Computed values

Within r²SCAN+U, monoclinic CsMnGa₂(PO₄)₃·2H₂O (C2/c) (T/K = 300) is found to have a lattice thermal conductivity κ_L in the a direction of 1.7 W/m-K, a LTC along the b-axis of 1.6 W/m-K and a κ_L along c of 2.1 W/m-K. Holes in monoclinic In1 S1 Te1 (P2₁/c) was studied in r²SCAN + spin-orbit coupling (remark: The undoped crystal's own electrons and holes change the coefficient by 10 μV/K or more up to 10¹⁹ per cm³ at 300 K, up to 10²⁰ at 600 K and up to 10²⁰ at 900 K, and the second set's often at heavier doping and lower temperature too. Those values hang on the gap, and on giving electrons and holes the same relaxation time. r2SCAN usually makes a gap too narrow. HSE06 gives these bands a gap of 0.46 eV), where its thermoelectric power (TEP) at 300 K with doping of 1e+18 per cubic centimetre equals 86 μV K⁻¹, its thermoelectric power (TEP) at 300 K with doping of 1e+19 per cubic centimetre equals 342 μV K⁻¹, its thermoelectric power (TEP) at 300 K with doping of 1e+20 per cubic centimetre equals 228 μV K⁻¹ and its thermoelectric power (TEP) at 300 K with doping of 1e+21 per cubic centimetre equals 53 μV K⁻¹. Electrons in γ-stannous fluoride was studied in r²SCAN + spin-orbit coupling, where its thermoelectric power (TEP) at 300 K with doping of 1e+18 per cubic centimetre equals -548 μV K⁻¹, its thermoelectric power (TEP) at 300 K with doping of 1e+19 per cubic centimetre equals -352 μV K⁻¹, its thermoelectric power (TEP) at 300 K with doping of 1e+20 per cubic centimetre equals -171 μV K⁻¹ and its thermoelectric power (TEP) at 300 K with doping of 1e+21 per cubic centimetre equals -66 μV K⁻¹. Within r²SCAN+rVV10, monoclinic As3 Ba2 Cd2 (C2/m) (T/K = 300) is found to have a lattice contribution to the thermal conductivity along a within one grain of size 100 nm of 1.1 W/m-K, an intragrain lattice thermal conductivity along b for a grain size of 100 nm of 1.6 W/m-K and a lattice thermal conductivity along the c axis within a single 100 nm grain of 1.1 W/m-K. Within r²SCAN, monoclinic Cu1 O8 Tm1 W2 (P2/c) (T/K = 300) is found to have a median group velocity v_g of the heat carriers in the direction of maximum thermal conductivity of 1.5 km/s and a median lifetime of heat-carrying phonons along the direction of highest thermal conductivity of 2.4 ps. Within r²SCAN+rVV10, tetragonal Br4 Cl2 Cs2 Ir1 (I4/mmm) is found to have a mean Cs on-site force constant of 28 N/m, a mean Ir on-site force constant of 306 N/m, a mean Br on-site force constant of 77 N/m and a mean Cl on-site force constant of 79 N/m. rhombohedral Fe2 Ni1 O12 P3 (R3̄c) was studied in r²SCAN+U (remark: may be too low, without LO-TO splitting), where its maximum phonon frequency equals 1058 1/cm. Within r²SCAN, monoclinic Ba2 O1 P2 Zn2 (C2/m) is found to have a maximum phonon frequency of 447 1/cm, a frequency of the highest longitudinal optical (LO) mode at the Γ point of 447 1/cm, a centroid of the phonon DOS of 175 1/cm, a Debye temp. (from avg. phonon frequency) of 337 K, a largest phonon band gap of 34 1/cm and an E_ZPE of 32.6 meV atom⁻¹. orthorhombic EuI₂ (europium(II) iodide) (Pnma) was studied in r²SCAN+rVV10, where its magnetisation μ_0M equals 0.67 T. ZnSe2O5 (Pbcn) was studied in r²SCAN, where its root-mean-square displacement of Zn along one axis at 298 K equals 0.095 angstrom, its root-mean-square displacement of Se along one axis at 298 K equals 0.087 angstrom and its root-mean-square displacement of O along one axis at 298 K equals 0.112 angstrom. Within r²SCAN + spin-orbit coupling, holes in BaC2O2N2 (R-3c) (remark: The holes are so heavy that they may hop rather than move in bands, which the calculation assumes) is found to have a thermoelectric power (TEP) at 300 K with doping of 1e+18 per cubic centimetre of 772 μV K⁻¹, a thermoelectric power (TEP) at 300 K with doping of 1e+19 per cubic centimetre of 573 μV K⁻¹, a thermoelectric power (TEP) at 300 K with doping of 1e+20 per cubic centimetre of 374 μV K⁻¹ and a thermoelectric power (TEP) at 300 K with doping of 1e+21 per cubic centimetre of 172 μV K⁻¹. Within HSE, BaYAgS3 (Cmcm) is found to have an optical permittivity ε_opt of 5.56, an optical refractive index of 2.36, a birefringence Δn of 0.123, a sub-bandgap reflectance of 0.163 and an α_el of 21.1 Å³ per formula unit. orthorhombic In2 Pt1 Sr1 (Cmcm) was studied in PBEsol + spin-orbit coupling, where its Drude plasma frequency equals 4.0 eV, its root-mean-square Fermi velocity equals 0.58 ×10⁶ m/s, its spin-summed Fermi-level DOS equals 0.43 per eV per atom, its λ equals 0.31, its electron-phonon coupling parameter for transport equals 0.32 and its phonon energy at 50% of the integrated transport EPC strength λ_tr equals 11 meV. Within r²SCAN, monoclinic Ca2 O5 Te1 (C2/c) (T/K = 300) is found to have a median mean free path of heat-carrying phonons of 25 nm, a median phonon group velocity (heat-carrying modes) of 3.5 km/s and a median lifetime of the phonons responsible for heat conduction of 6.0 ps. monoclinic Ba2 Co1 O4 (P2₁/c) was studied in r²SCAN+U, where its average volume per atom equals 17.0 A^3/atom. As measured, it has a volume of 16.64 Å³/atom (293 K, diffraction). CuAl5Te8 (C2) (at 300 K) was studied in r²SCAN+rVV10, where its upper cut-off frequency enclosing 50% of the integrated spectral thermal conductivity κ(ω) for 100 nm grains equals 43 1/cm and its upper cut-off frequency enclosing 90% of the integrated spectral thermal conductivity κ(ω) for 100 nm grains equals 87 1/cm. cubic Rh2 Te4 Zn1 (Fd3̄m) was studied in r²SCAN+rVV10, where its Zn-projected mean phonon frequency equals 129 1/cm, its Rh-projected mean phonon frequency equals 179 1/cm and its Te-projected mean phonon frequency equals 134 1/cm. Within HSE06 + spin-orbit coupling, electrons in CsAl(SO4)2 (P-3m1) is found to have a thermoelectric power (TEP) at 900 K with doping of 1e+18 per cubic centimetre of -550 μV K⁻¹, a thermoelectric power (TEP) at 900 K with doping of 1e+19 per cubic centimetre of -353 μV K⁻¹ and a thermoelectric power (TEP) at 900 K with doping of 1e+20 per cubic centimetre of -168 μV K⁻¹. TiO (P-62m) was studied in r²SCAN+U, where its net magnetization equals 0.00 μB per atom. tetragonal In1 Ir2 Nb2 Sb1 (I4̄2d) (T/K = 600) was studied in r²SCAN, where its lattice thermal conductivity κ_L in the a direction equals 7.5 W/m-K, its LTC along the b-axis equals 7.5 W/m-K and its κ_L along c equals 7.2 W/m-K. Within r²SCAN and r²SCAN+rVV10, orthorhombic Ba2 Bi2 Sr1 (Cmc2₁) is found to have a highest linear electro-optical (Pockels) coefficient of 7.31 pm/V, a largest EO figure of merit n³r of 182 pm/V and a max. EO figure of merit n³r/ε_r (ε_r parallel to the field) of 9.72 pm/V. Within r²SCAN, orthorhombic Ba4 Ga1 O8 Ta1 (Cmmm) is found to have a root-mean-square displacement of Ba along one axis at 298 K of 0.080 angstrom, a root-mean-square displacement of Ga along one axis at 298 K of 0.072 angstrom, a root-mean-square displacement of Ta along one axis at 298 K of 0.060 angstrom and a root-mean-square displacement of O along one axis at 298 K of 0.088 angstrom. Within r²SCAN, CoNi7Si8 (P-1) is found to have a mean Co on-site force constant of 224 N/m, a mean Ni on-site force constant of 179 N/m and a mean Si on-site force constant of 179 N/m. Within r²SCAN + spin-orbit coupling, electrons in rhombohedral Ca3 La4 O9 (R3) is found to have a thermoelectric power (TEP) at 300 K with doping of 1e+18 per cubic centimetre of -446 μV K⁻¹, a thermoelectric power (TEP) at 300 K with doping of 1e+19 per cubic centimetre of -253 μV K⁻¹, a thermoelectric power (TEP) at 300 K with doping of 1e+20 per cubic centimetre of -92 μV K⁻¹ and a thermoelectric power (TEP) at 300 K with doping of 1e+21 per cubic centimetre of -8 μV K⁻¹.